Calculated properties

When cubic gallium arsenide is calculated with DFT (LDA), the volume is 22.2 Å³/atom. As measured, it has a volume of 22.59 Å³/atom (diffraction).

When CoNiSi₄(100) (P4/nmm) (5.7-Å-thick slab) is calculated with DFT-PBE, the surface energy is 1.54 J/m2.

We ran DFT-PBE on ordered InP₀.₅Sb₀.₅(112̄0) (P3m1) (8.9-Å-thick slab) and found that its mean distance to the nearest neighbour is 2.627 Å, its distance between the film's outermost nuclei is 7.735 Å and its shortest distance between two atoms is 2.530 Å.

We ran PBE+D4 on B2 potassium iodide(110) (9.2-Å-thick slab) and found that its ionization potential is 4.98 eV. In experiments on KI (Fm-3m), the ionisation energy is 7.3 eV (photoemission threshold).

We ran SevenNet-0 (machine-learned potential) on Ba₂CoNiO₅ (P4/mmm) and found that its volume is 14.2 Å³/atom.

We ran SevenNet-l3i5 (machine-learned potential) on ordered Cd₀.₅Zn₀.₅O (P3m1) and found that its elastic constant C44 is 21.30 GPa, its Poisson's ratio (Hill average) is 0.391, its longitudinal speed of sound in a polycrystal is 4.926 km/s, its transverse speed of sound in a polycrystal is 2.082 km/s and its elastic Debye temperature is 286.4 K.

We ran PBE+D3(BJ) on a neutral Ga antisite on the In site in ordered In₀.₅Ga₀.₅Se (P6₃mc) (32-atom host supercell, chemical potentials taken from the elemental phases) and found that its formation energy is -0.23 eV.

We ran DFT-PBE on ordered Ga₀.₅Al₀.₅N(100) (Pmn2₁) (7.9-Å-thick slab) and found that its mean distance to the nearest neighbour is 1.868 Å, its distance between the film's outermost nuclei is 6.441 Å and its shortest distance between two atoms is 1.796 Å.

We ran DFT-r2SCAN on HfZrTiN₃ (P3m1) and found that its density of states within about 0.4 eV of the Fermi level is 0.339 states/eV per atom.

When Zr₄C₃N (Pm3̄m) is calculated with DFT-PBEsol, the volume is 12.5 Å³/atom.

When Co₂Cu₂Al(110) (Imm2) (4.1-Å-thick slab) is calculated with DFT (LDA), the work function is 4.92 eV.

We ran DFT-PBE on the neutral S vacancy (next to 1 Mo and 2 W) in a sheet of ordered Mo₀.₅W₀.₅S₂ (36-site supercell) and found that its ionization potential is 5.79 eV.

When an I substitutional on Se (site 1 of 3) in Y₂Bi₂Se₃Te₃ (P1) (1 out of 9) is calculated with PBE+D3(BJ), the lattice constant a is 4.218 Å, the lattice constant b is 7.278 Å, the lattice constant c is 10.33 Å, the mean distance from the doped site to its 6 nearest neighbours is 3.332 Å and the change in volume per atom is 1.829 %.

When ZrTaS2Se2 (Pm) is calculated with r2SCAN+D3(BJ), the formation energy is -1.37 eV/atom.

When a C substitutional on N (site 1 of 6) in ordered Hf₀.₅Zr₀.₅N (Pm) (1 out of 12) is calculated with MACE-MPA-0 (machine-learned potential), the substitution energy is 1.22 eV.

When Na₂LiN₃O₆(010) (Imm2) (5.1-Å-thick slab) is calculated with PBE+D4, the theoretical band gap is 2.40 eV.